Computed values

Within DFT-r2SCAN, the (110) surface of ZrNb3C2N2 in P4/mmm (8.9 Å film) is found to have a surface energy of 1.43 J/m².
Within DFT-HSE06, a (110)-oriented surface of Nb2VMo in F-43m, No. 216 (8.9 Å film) is found to have a calculated band gap of 0.00 eV.
An In_Ge center (site 5 of 8) in Sn3Ge8Si3 in Cm, No. 8 (1 in 16) was studied in DFT-HSE06, where its density of states within about 0.4 eV of the Fermi level equals 0.124 states/eV per atom.
Within DFT-PBEsol, a (100)-oriented surface of SnHgS2 in P-1, No. 2 (11.2 Å film) is found to have a surface energy of 0.28 J/m².
A (001)-oriented surface of Pb3SeTe2 in Immm, No. 71 (13.4 Å film) was studied in DFT-PBEsol, where its surface energy equals 0.37 J/m².
The (001) surface of Ir2Ni in Pnma (3.9 Å film) was studied in PBEsol+DMFT, where its largest lasting moment of a d shell in the paramagnet equals 0.551 μB, its largest instantaneous moment of a d shell equals 1.082 μB and its mass enhancement of the quasiparticles equals 1.989.
Within r2SCAN+rVV10, a neutral F_i center in BaOsFeO6 in P312, No. 149 (27-atom cell) (remark: doubtful) is found to have a largest spin moment on one atom of 3.127 μB.
Within DFT-HSE06, a neutral V_Si center (site 8 of 11) in SnSi11 in Pm, No. 6 (24-atom cell) is found to have a calculated gap between filled and empty levels of 0.000 eV.
Within DFT-r2SCAN, Si substituting for As (site 1 of 2) in Ca8As5Se in I-4 (1 in 10) is found to have a lattice constant a of 8.941 Å, a lattice constant c of 8.912 Å, a mean distance from the doped site to its 8 nearest neighbours of 3.148 Å and a change in volume per atom of 0.453 %.
Within MS1, Tl substituting for Ga in InGaAs2 in R-3m (1 in 7) is found to have a density of states within about 0.4 eV of the Fermi level of 0.489 states/eV per atom.
A Sn_Bi center in La2AsBi in R-3m, No. 166 (1 in 7) was studied in DFT-r2SCAN, where its density of states within about 0.4 eV of the Fermi level equals 0.310 states/eV per atom.
Within DFT (LDA), Cd substituting for In in Ag3In in C2/m (1 in 8) (remark: doubtful: it includes the strain energy of another functional's geometry) is found to have a substitution energy of -0.02 eV.
A (010)-oriented surface of Ta2Se3 in P21/m, No. 11 (10.1 Å film) was studied in HSE12, where its ionization potential equals 4.91 eV.
A (110)-oriented surface of Sc5Pd4Zn in P4/mmm, No. 123 (6.9 Å film) was studied in DFT-r2SCAN, where its mean distance to the nearest neighbour equals 2.766 Å, its distance between the film's outermost nuclei equals 4.728 Å and its shortest distance between two atoms equals 2.671 Å.
Within HSE12, a (010)-oriented surface of Ga5PSb4 in Imm2, No. 44 (10.6 Å film) is found to have an electron affinity of 3.72 eV.
An Au_Cu center in Ca2LaCu in P4mm, No. 99 (1 in 8) was studied in BEEF-vdW, where its density of states within about 0.4 eV of the Fermi level equals 1.193 states/eV per atom.
A neutral In_Ga center (site 3 of 5) in InGa7Sb8 in Pmm2, No. 25 (32-atom cell, from the pure elements) was studied in DFT-HSE06 (remark: doubtful: it includes the strain energy of another functional's geometry), where its formation energy equals 0.17 eV.
Experiment gives GeTe (R3m) a shear modulus of 20 GPa (resonant ultrasound spectroscopy at room temperature) and a Young's modulus of 50.9 GPa (resonant ultrasound spectroscopy at room temperature). Experiment gives GeTe (rhombohedral, R3m) a Poisson's ratio of 0.25 (ceramic, 300 K, derived from ultrasonic sound velocities). Within DFT (LDA), cubic GeTe is found to have a shear modulus (Hill average) of 51.44 GPa, a Young's modulus (Hill average) of 119.7 GPa, an elastic constant C11 of 188.3 GPa, an elastic constant C12 of -5.20 GPa, an elastic constant C44 of 32.75 GPa and a Poisson's ratio (Hill average) of 0.164.
Within PET-OMat-S (machine-learned potential), a (100)-oriented surface of NpAsS in P4/nmm, No. 129 (9.5 Å film) is found to have a surface energy of 1.04 J/m².
Within DFT-r2SCAN, a neutral V_Mo center in MoCr4Ir in F-43m, No. 216 (24-atom cell, from the pure elements) is found to have a formation energy of 3.48 eV.
Within HISS, the (010) surface of Mn2TiSe4 in Cm (3.5 Å film) is found to have a net magnetic moment of 1.43 μB per atom.
Within DFT-PBEsol, a (010)-oriented surface of Be2HgZnS4 in Cm, No. 8 (7.3 Å film) is found to have a surface energy of 0.32 J/m².
Within PET-MAD-S 1.6 (machine-learned potential), the (100) surface of SrCaMgAsSb in Cmc21 (4.5 Å film) is found to have a surface energy of 0.75 J/m².
A (11-20)-oriented surface of YAuSi in P63mc, No. 186 (8.5 Å film) was studied in optB88-vdW, where its surface energy equals 1.62 J/m².